First-principles data

cubic perovskite BaRuO3 / r2SCAN meta-GGA / volume: 13.0 Å^3/atom; vs experimental value: BaRuO3 (R-3m): volume 13.78 Å³/atom (diffraction)
BiZnO2Cl (space group P2_1/m) / r²SCAN+rVV10 / volume: 17.7 Å^3/atom
Rb3Cu2NiF9 (space group C2) / r²SCAN+U / volume: 13.8 Å^3/atom
TiNi14Sn (space group P4/mmm) / r2SCAN meta-GGA / volume: 11.3 Å^3/atom
Y2PdS (space group Cmcm) / r2SCAN meta-GGA / volume: 22.0 Å^3/atom
Mg3AgZn8 (space group R3m) / r2SCAN meta-GGA / volume: 15.7 Å^3/atom
Sr3Au4Zn2In2 (space group P-3m1) / r2SCAN meta-GGA / volume: 25.9 Å^3/atom
TiRh8Sn2 (space group Immm) / r2SCAN meta-GGA / volume: 15.7 Å^3/atom
Ti9O2N4 (space group P-3c1) / r2SCAN meta-GGA / volume: 11.1 Å^3/atom
Ca2Rh5GaP2 (space group P4/mbm) / r2SCAN meta-GGA / volume: 15.6 Å^3/atom
KVO2(HPO4) (space group Pbca) / r2SCAN meta-GGA / volume: 13.0 Å^3/atom
Sr3Ce2NpN6 (space group C2/m) / r2SCAN meta-GGA / volume: 17.0 Å^3/atom
iron-iodine boracite (Fe3B7O13I) (space group F-43c) / r²SCAN+U / volume: 9.5 Å^3/atom; vs experimental value: volume 9.52 Å³/atom (diffraction)
WRh6Sn (space group P4/mmm) / r2SCAN meta-GGA / volume: 14.6 Å^3/atom
SrYAl6 (space group Pmm2) / r2SCAN meta-GGA / volume: 21.4 Å^3/atom
Ba5As2PO (space group Cmc21) / r²SCAN+rVV10 / volume: 31.3 Å^3/atom